DFT results

crystal; space group; case; functional; volume per atom [A^3/atom]; experiment
PdIn12V3O28; P1, triclinic; -; DFT-r2SCAN; 11.9; -
cubic perovskite SrCrO3; Pm-3m, cubic; -; DFT-r2SCAN; 11.1; -
ordered InSb0.5P0.5; I-42d, tetragonal; -; r²SCAN+rVV10; 29.7; -
LiRhPb2; Cmcm; -; DFT-r2SCAN; 21.7; -
Cu2GaBSe4; I-4; -; HSEsol; 18.9; -
Ni8Si; I4/mmm, tetragonal; -; DFT-PBEsol; 10.3; -
OsRh36Sn23; R3; no spin; DFT-r2SCAN; 17.7; -
Hf2PdSb3; P-4m2; -; DFT-r2SCAN; 22.1; -
Ba4As3; I-43d, cubic; -; DFT-r2SCAN; 35.6; -
PdO2; P42/mnm, tetragonal; -; DFT-r2SCAN; 10.7; -
Y2Ir3Si4; Cmce; -; DFT-r2SCAN; 16.2; -
ZnS2O6F2; P-3, trigonal; -; DFT-r2SCAN; 13.6; -
Y5Ir2Au; I4/mcm, tetragonal; -; DFT-r2SCAN; 24.5; -
In15VSe16S8; Cm, monoclinic; -; r²SCAN+rVV10; 32.5; -
Sc3Bi2S; Immm, orthorhombic; -; DFT-PBEsol; 23.0; -
HfFe6Ga6; Immm, orthorhombic; -; DFT-r2SCAN; 13.8; -
TlAg3Ga20S32; I-42m; -; DFT-HSE06; 22.9; -
Zr7GeMo4O16(PO4)8; P1, triclinic; -; DFT-HSE06; 15.3; -
huttonite (ThSiO4); -; -; r²SCAN+rVV10; 12.3; volume 12.34 Å³/atom (100 K, diffraction)
Ba2PdAl; R3m, rhombohedral; -; r²SCAN+rVV10; 38.2; -
RaBa(O2)2; Cmmm, orthorhombic; -; r²SCAN+rVV10; 17.1; -
CaB4; P4/mbm, tetragonal; -; DFT (LDA); 10.0; -
Mg3Cd8BeTe12; P1, triclinic; -; HSEsol; 32.5; -
La3CuGeSe7; P63; -; DFT-r2SCAN; 26.0; volume 25.46 Å³/atom (diffraction)